DFT results

When RhCuAl4 in P4/mmm is calculated with DFT-PBE, the N(E) within ~0.2 eV of EF is 0.481 states/eV per atom.

We ran DFT (LDA) on AlGaO3 in R3c and found that its low-frequency dielectric constant is 11.8.

We ran DFT-PBE on 24R-SiC in R3m (+1.2% uniaxial strain along [1-100]) and found that its volume per atom is 10.6 A^3/atom. As measured, unstrained SiC (24-layer polytype, R3m) has a volume of 10.37 Å³/atom (diffraction).

We ran DFT-PBE on tistarite (Ti2O3) (biaxially strained by +1% in the (10-10) plane) and found that its volume per atom is 10.7 A^3/atom. Experimentally, unstrained Ti2O3 (R-3c) has a volume of 10.53 Å³/atom (diffraction).

When CdI2-type SiS2 is calculated with HSEsol, the theoretical minimum direct band gap is 2.803 eV.

We ran SevenNet-l3i5 (machine-learned potential) on B2 AlRu (-3% uniaxial deformation along [111]) (remark: without LO-TO splitting) and found that its highest-frequency Γ mode without LO–TO splitting is 302 cm^-1.

We ran DFT (r2SCAN) on Ni3C in Pnma (+3.6% strain along [001], no Poisson relaxation) and found that its theoretical VBM–CBM gap is 0.00 eV.

We ran revTPSS on K2TaNbS6 in Pmm2 and found that its N(E) within ~0.2 eV of EF is 0.127 states/eV per atom.

When In4GaAlN6 in P3m1 (-1% uniaxial deformation along [11-20]) is calculated with PET-OMat-S (machine-learned potential), the volume per atom is 14.4 A^3/atom.

When Rb2PdC2 in P-3m1 (+1.5% biaxial strain in (0001), no Poisson relaxation) is calculated with DFT-PBE, the strain energy is 1.528 meV per atom and the average in-plane stress (tensile positive) is 0.667 GPa.

We ran PET-OMat-S (machine-learned potential) on CsCl-type ZrRh (remark: without LO-TO splitting) and found that its highest-frequency Γ mode without LO–TO splitting is 158 cm^-1.

We ran vdW-DF-cx on r-BN in R3m and found that its lowest ω_opt(Γ) (< 0 if imaginary) is 697.2 cm^-1.